Simulation summary

formula  symmetry  case  observed  method  result
potassium niobium vanadium oxide K2NbVO6  Amm2, orthorhombic  -  -  r2SCAN  density 4.13 g/cm³; cohesive energy 5.60 eV/atom
lanthanum oxyfluoride  F-43m, cubic  -  -  G0W0 from r²SCAN  least direct gap by G0W0 from r2SCAN 7.58 eV; excess of the least direct gap over the band gap by G0W0 from r2SCAN 0.00 eV
chalcopyrite zinc silicon arsenide  -  -  band gap = 1.7 eV  HSE06  theoretical band gap 1.8 eV
magnesium indium antimonide Mg3InSb3  P2/m, monoclinic  -  -  r2SCAN  density 4.19 g/cm³; cohesive energy 2.55 eV/atom
Th(CN2)2  P4/mmm, tetragonal  -  -  r2SCAN  density 5.51 g/cm³; cohesive energy 6.50 eV/atom
lanthanum hydride La2H5  P4/nmm, tetragonal  -  -  r²SCAN+rVV10  volume 13 Å³ per atom
BiSbTe2  P3m1, trigonal  -  -  PBEsol  net moment 0.0 μB per atom
silver cyanide  R3m, rhombohedral  -  formation enthalpy = 146 kJ/mol (298 K, tabulated standard enthalpy)  r²SCAN+D4  energy of formation 0.5 eV per atom
SrZnBi2  I4/mmm  wavelength: 677, thickness: 10  -  r2SCAN  least plasma energy over polarisations 0.63 eV; ratio of the second-greatest to the greatest of the three principal plasma energies 1; reflectance at 677 nm 33 %; plasmonic quality −ε1/ε2 at 677 nm 0.00; lightness L* 72; redness a* -5
copper(I) iodide  Fm-3m, cubic  -  -  r²SCAN+rVV10  net moment 0.0 μB per atom
thallium silver sulfide TlAg2S2  I4/mmm, tetragonal  -  -  r²SCAN, for the best-conducting or the mean polarisation  energy of the lowest plasmon for the best-conducting or the mean polarisation 1.26 eV
thallium tetrafluoroaluminate  P4/mmm, tetragonal  -  -  r2SCAN  theoretical least direct gap 4.87 eV
PNS2  C2  -  -  r²SCAN+rVV10  net moment 0.0 μB per atom
sodium orthoborate  P2_1/c, monoclinic  -  volume = 12.18 Å³/atom (diffraction)  PBEsol  volume 12 Å³ per atom
Ca3GeSe4  R3m, rhombohedral  -  -  r²SCAN+rVV10  mean electron mass 0.25 electron masses
barium mercury telluride BaHg5Te  P4/nmm, tetragonal  -  -  r²SCAN+rVV10  volume 30 Å³ per atom